Pb1 Pd1 Ru1 Zn1 (space group P4mm), neutral palladium-on-zinc antisite, 32-atom simulation cell, with respect to the elemental phases / PET-OMat-S (machine-learned potential) / defect formation enthalpy ΔH_f 0.63 eV
Hf1 N3 Zr2 (space group I4/mmm), (001)-oriented surface, t_film = 20.6 Å / LDA / electronic density of states near the Fermi level (within about 0.2 eV) 0.351 states/eV per atom
wurtzite AlAs, (10-10)-oriented surface, t_film = 3.5 Å / LDA / electron affinity 3.39 eV [expt.: AlAs (F-43m): electron affinity = 3.5 eV (300 K)]
As2 Ca1 Pd2, (100)-oriented slab, approximately 9 Å thick, indexed in the ordered unit cell, with Si on the outermost As sites / r²SCAN / theoretical VBM–CBM gap 0.00 eV
Hf1 S7 Se1 Sn3 (space group Pm), indium-for-tin substitution (site 3 of 3), 1-in-6 replacement / GGA-PBE / theoretical widest band gap in the vicinity of the Fermi level 0.315 eV / theoretical E_LUMO − E_HOMO 0.000 eV
Bi2 Sb2 Se5 Te1, free-standing 2D crystal / HSE / theoretical VBM–CBM gap 1.11 eV
Pd1 S1 Se1 (space group P21/c), neutral hydrogen interstitial defect, 24-atom simulation cell, with respect to the elemental phases / r²SCAN (remark: doubtful: it includes the strain energy of another functional's geometry) / defect formation enthalpy ΔH_f 0.59 eV
H2MnO2, neutral O vacancy in a sheet, 35-atom cell / r²SCAN+rVV10 (remark: not the ground state; doubtful) / electron affinity 1.40 eV
TiAgZn3P4 (space group P-43m), Te substituting for P, 1 in 16 / r²SCAN (remark: doubtful) / electronic density of states near the Fermi level (within about 0.4 eV) 0.315 states/eV per atom
Cr (space group Im-3m), (111)-oriented surface, t_film = 8.9 Å / r²SCAN / E_vac − E_F 4.18 eV [expt.: Cr (Im-3m): work function = 4.5 eV]
ZnGeN2 (space group P3m1) / PBE0 / theoretical widest band gap in the vicinity of the Fermi level 1.265 eV / theoretical E_LUMO − E_HOMO 1.265 eV [expt.: ZnGeN2 (Pna21): band gap = 3.4 eV (vapor-liquid-solid grown, photoluminescence)]
As1 In1 Sr1 (space group P3m1), sodium-for-strontium substitution, doped with 16.7% sodium / LDA (remark: doubtful) / net magnetic moment of the simulation cell (spin only) 0.218 μ_B / largest atomic spin magnetic moment 0.014 μ_B
Ge1 Ir1 Pt1 Si1 (space group Pmc21), (010)-oriented surface, t_film = 12.2 Å / r²SCAN+SOC (remark: doubtful: it includes the strain energy of another functional's geometry) / surface energy per unit area 2.05 J m-2
monoclinic CuF2, (010)-oriented surface, t_film = 11.6 Å / GGA-PBE (remark: doubtful: it includes the strain energy of another functional's geometry) / surface energy per unit area 0.35 J m-2
SnSb, (100) film, about 15 Å thick, with Pb for the outermost Sn / WC / electronic density of states near the Fermi level (within about 0.2 eV) 0.440 states/eV per atom
Au2 Cs3 Ge8 Rb3 (space group Pmm2) / r²SCAN (remark: doubtful: it includes the strain energy of another functional's geometry) / E_f -0.32 eV per atom
WMo2S6 (space group Cm), sheet, 1 layer / HSE06@PBE / theoretical smallest direct gap 2.406 eV
Bi2 Sb2 Se1 Te5 (space group C2/m) / PBE+D3(BJ) / atomic volume 31.6 Å³/atom
hexagonal close-packed Ir / r²SCAN / a 2.736 Å / unit cell dimension c 4.430 Å / crystal density 22.23 g/cm3 / average nearest-neighbor distance 2.721 Å / closest atom–atom distance 2.721 Å [expt.: Ir (fcc, Fm-3m): density = 22.65 g/cm³ (0 K)]
Al1 Ge1 La1 (space group I41md), (110)-oriented surface, t_film = 6.0 Å / LDA / surface energy per unit area 1.17 J m-2
Hf1 O4 Zr1 (space group I41/a), neutral missing hafnium atom, cell size N_atoms = 24 / GGA-PBE / theoretical widest band gap in the vicinity of the Fermi level 3.334 eV / theoretical E_LUMO − E_HOMO 0.152 eV
Ta2NbVO10 (space group Pm) / GGA-PBEsol / a 5.580 Å / lattice parameter b 3.494 Å / unit cell dimension c 11.87 Å
Ag2 Ni1 Sn1 (space group P4/nmm), (100)-oriented surface, t_film = 4.2 Å / GGA-PBEsol / surface energy per unit area 1.09 J m-2
Nb1 S8 W3 (space group Pmm2), neutral missing sulfur atom (site 1 of 4), cell size N_atoms = 24 / PBE+D3(BJ) / average outward displacement of the defect's nearest neighbors -0.037 Å / maximum host-atom displacement Δr_max 0.048 Å